rhombohedral SnPbBr$_6$ (R3, No. 146) by PET-OMat-S+D3(BJ) (machine-learned potential) → G$_{Hill}$ 5.74 GPa, Young's modulus (Voigt–Reuss–Hill average) 14.91 GPa, elastic stiffness constant C$_{11}$ 23.03 GPa, elastic stiffness constant C$_{12}$ 11.96 GPa, elastic stiffness constant C$_{13}$ 5.91 GPa, elastic stiffness constant C$_{33}$ 19.17 GPa
rhombohedral SnCrO$_3$ (R3, No. 146) by PET-OMat-S (machine-learned potential) (remark: not the ground state) → G$_{Hill}$ 66.34 GPa, Young's modulus (Voigt–Reuss–Hill average) 172.4 GPa, Hill-averaged Poisson ratio 0.300, isotropic aggregate V$_P$ 6.217 km/s, transverse acoustic velocity v$_T$ in polycrystalline form 3.325 km/s, Debye temperature from elastic wave velocities 481.6 K
orthorhombic Ga$_4$VHf (Pmmm, No. 47) by PET-OMat-S (machine-learned potential) → G$_{Hill}$ 46.82 GPa, Young's modulus (Voigt–Reuss–Hill average) 121.5 GPa, Hill-averaged Poisson ratio 0.298, isotropic aggregate V$_P$ 4.378 km/s, transverse acoustic velocity v$_T$ in polycrystalline form 2.350 km/s, Debye temperature from elastic wave velocities 306.3 K
monoclinic VTa$_3$B$_4$ (Pm, No. 6) by PET-OMat-S (machine-learned potential) → G$_{Hill}$ 210.2 GPa, Young's modulus (Voigt–Reuss–Hill average) 503.2 GPa, Hill-averaged Poisson ratio 0.197, isotropic aggregate V$_P$ 6.770 km/s, transverse acoustic velocity v$_T$ in polycrystalline form 4.158 km/s, Debye temperature from elastic wave velocities 616.6 K
monoclinic Nb$_6$C$_5$N (C2/m, No. 12) by PET-OMat-S (machine-learned potential) → G$_{Hill}$ 157.0 GPa, Young's modulus (Voigt–Reuss–Hill average) 396.3 GPa
rhombohedral BiSb (bismuth antimonide) (R3m, No. 160) by PBE → G$_{Hill}$ 17.22 GPa, Young's modulus (Voigt–Reuss–Hill average) 43.79 GPa, elastic stiffness constant C$_{11}$ 77.94 GPa, elastic stiffness constant C$_{12}$ 23.71 GPa, elastic stiffness constant C$_{13}$ 19.80 GPa, elastic stiffness constant C$_{33}$ 32.42 GPa
trigonal Al$_3$P$_2$As (P3m1, No. 156) by PET-MAD-S 1.6 (machine-learned potential) → G$_{Hill}$ 44.79 GPa, Young's modulus (Voigt–Reuss–Hill average) 112.2 GPa, elastic stiffness constant C$_{11}$ 143.7 GPa, elastic stiffness constant C$_{12}$ 45.62 GPa, elastic stiffness constant C$_{13}$ 36.31 GPa, elastic stiffness constant C$_{33}$ 154.5 GPa
rhombohedral BaKI$_3$ (R-3, No. 148) by PET-OMat-S+D3(BJ) (machine-learned potential) → G$_{Hill}$ 2.32 GPa, Young's modulus (Voigt–Reuss–Hill average) 6.52 GPa, relative energy vs. the P4/mbm polymorph -75.96 meV atom⁻¹, Hill-averaged Poisson ratio 0.404, isotropic aggregate V$_P$ 1.987 km/s, transverse acoustic velocity v$_T$ in polycrystalline form 0.797 km/s
PtAgNiAl (Pmmm) by EAM (force field) (remark: doubtful: it relaxed to a cell whose proportions differ from the given one's by over 8%) → G$_{Hill}$ 51.93 GPa, Young's modulus (Voigt–Reuss–Hill average) 140.1 GPa, Hill-averaged Poisson ratio 0.348, isotropic aggregate V$_P$ 4.483 km/s, transverse acoustic velocity v$_T$ in polycrystalline form 2.162 km/s, Debye temperature from elastic wave velocities 296.5 K
trigonal Sr$_3$GeTe (P3m1, No. 156) by MACE-MPA-0 (machine-learned potential) → G$_{Hill}$ 11.48 GPa, Young's modulus (Voigt–Reuss–Hill average) 30.26 GPa, elastic stiffness constant C$_{11}$ 46.79 GPa, elastic stiffness constant C$_{12}$ 32.62 GPa, elastic stiffness constant C$_{13}$ 15.34 GPa, elastic stiffness constant C$_{33}$ 37.35 GPa
tetragonal NbCs$_3$O$_8$ (I-42m, No. 121) by PBEsol → G$_{Hill}$ 11.56 GPa, Young's modulus (Voigt–Reuss–Hill average) 30.71 GPa, elastic stiffness constant C$_{11}$ 63.78 GPa, elastic stiffness constant C$_{12}$ 22.38 GPa, elastic stiffness constant C$_{13}$ 15.64 GPa
trigonal Mn$_3$CdTe$_4$ (P-3m1, No. 164) by SevenNet-0 (machine-learned potential) (remark: not the ground state) → G$_{Hill}$ 7.78 GPa, Young's modulus (Voigt–Reuss–Hill average) 21.73 GPa, elastic stiffness constant C$_{11}$ 62.74 GPa, elastic stiffness constant C$_{12}$ 26.83 GPa, elastic stiffness constant C$_{13}$ 24.72 GPa, elastic stiffness constant C$_{33}$ 41.98 GPa
Ti (Fm-3m) by EAM (force field) → G$_{Hill}$ 34.01 GPa, Young's modulus (Voigt–Reuss–Hill average) 91.51 GPa, elastic stiffness constant C$_{11}$ 119.9 GPa, elastic stiffness constant C$_{12}$ 87.79 GPa, elastic stiffness constant C$_{44}$ 55.97 GPa [experiment: Ti (P63/mmc): shear modulus = 45 GPa, Young's modulus = 106 GPa (99.8-99.9% pure)]
Si (elemental silicon) by CHGNet 0.3.0 (machine-learned potential) → G$_{Hill}$ 42.00 GPa, Young's modulus (Voigt–Reuss–Hill average) 105.0 GPa, elastic stiffness constant C$_{11}$ 118.4 GPa, elastic stiffness constant C$_{12}$ 45.86 GPa, elastic stiffness constant C$_{44}$ 46.30 GPa, Hill-averaged Poisson ratio 0.250 [experiment: shear modulus = 66.6 GPa (isotropic aggregate from single-crystal elastic data), Young's modulus = 179 GPa (single crystal, 298 K, whisker), C11 = 165.7 GPa (cubic, single crystal), C12 = 63 GPa (single crystal), C44 = 79.6 GPa (single crystal, 298 K, adiabatic), Poisson's ratio = 0.28 (diamond cubic, 300 K, (100) orientation)]
tetragonal Ni$_6$FeMn (P4/mmm, No. 123) by MACE-MPA-0 (machine-learned potential) → G$_{Hill}$ 99.38 GPa, Young's modulus (Voigt–Reuss–Hill average) 255.3 GPa, elastic stiffness constant C$_{11}$ 289.1 GPa, elastic stiffness constant C$_{12}$ 151.0 GPa, elastic stiffness constant C$_{13}$ 153.3 GPa, elastic stiffness constant C$_{33}$ 282.5 GPa
Ga5AlN6 (R3) by MACE-MPA-0 (machine-learned potential) → G$_{Hill}$ 102.6 GPa, Young's modulus (Voigt–Reuss–Hill average) 253.2 GPa, elastic stiffness constant C$_{11}$ 312.6 GPa, elastic stiffness constant C$_{12}$ 105.7 GPa, elastic stiffness constant C$_{13}$ 59.67 GPa, elastic stiffness constant C$_{33}$ 351.5 GPa
wurtzite cadmium(II) telluride, optimized starting from the Cmc2_1 phase by r2SCAN → G$_{Hill}$ 13.64 GPa, Young's modulus (Voigt–Reuss–Hill average) 36.79 GPa, elastic stiffness constant C$_{11}$ 59.72 GPa, elastic stiffness constant C$_{12}$ 33.32 GPa, elastic stiffness constant C$_{13}$ 27.06 GPa [experiment: CdTe (F-43m): shear modulus = 14 GPa (polycrystal, 298 K); CdTe (zincblende, F-43m): Young's modulus = 37 GPa]
monoclinic Al$_2$NiCo (P2/m, No. 10) by MEAM (force field) → G$_{Hill}$ 86.63 GPa, Young's modulus (Voigt–Reuss–Hill average) 220.1 GPa, Hill-averaged Poisson ratio 0.271, isotropic aggregate V$_P$ 6.771 km/s, transverse acoustic velocity v$_T$ in polycrystalline form 3.798 km/s, Debye temperature from elastic wave velocities 551.8 K
tetragonal SnHgCdS$_4$ (I-4, No. 82) by PET-OMat-S (machine-learned potential) → G$_{Hill}$ 14.76 GPa, Young's modulus (Voigt–Reuss–Hill average) 37.38 GPa, elastic stiffness constant C$_{11}$ 40.34 GPa, elastic stiffness constant C$_{12}$ 25.67 GPa, elastic stiffness constant C$_{13}$ 18.45 GPa, elastic stiffness constant C$_{33}$ 36.50 GPa
CeIrAs (P63/mmc) by PBEsol → G$_{Hill}$ 24.03 GPa, Young's modulus (Voigt–Reuss–Hill average) 68.19 GPa, elastic stiffness constant C$_{11}$ 230.4 GPa, elastic stiffness constant C$_{12}$ 214.3 GPa, elastic stiffness constant C$_{13}$ 82.80 GPa, elastic stiffness constant C$_{33}$ 149.8 GPa
CsCl-type TiCo by EAM (force field) → G$_{Hill}$ 29.98 GPa, Young's modulus (Voigt–Reuss–Hill average) 83.49 GPa, elastic stiffness constant C$_{11}$ 132.6 GPa, elastic stiffness constant C$_{12}$ 127.3 GPa, elastic stiffness constant C$_{44}$ 87.65 GPa, Hill-averaged Poisson ratio 0.392 [experiment: shear modulus = 54 GPa, Young's modulus = 143 GPa, C11 = 203 GPa (rectangular parallelepiped resonance), C12 = 129 GPa (rectangular parallelepiped resonance), C44 = 68 GPa (rectangular parallelepiped resonance)]
tetragonal CuCoAl$_2$ (P4/mmm, No. 123) by PET-OMat-S (machine-learned potential) → G$_{Hill}$ 66.29 GPa, Young's modulus (Voigt–Reuss–Hill average) 171.8 GPa, elastic stiffness constant C$_{11}$ 192.7 GPa, elastic stiffness constant C$_{12}$ 115.9 GPa, elastic stiffness constant C$_{13}$ 120.9 GPa, elastic stiffness constant C$_{33}$ 164.0 GPa
monoclinic Zn$_4$Se$_3$Te (Cm, No. 8) by Stillinger-Weber (force field) → G$_{Hill}$ 32.65 GPa, Young's modulus (Voigt–Reuss–Hill average) 85.32 GPa
TiPtSi2 (Pmn21) by PET-OMAD-S (machine-learned potential) → G$_{Hill}$ 62.24 GPa, Young's modulus (Voigt–Reuss–Hill average) 166.2 GPa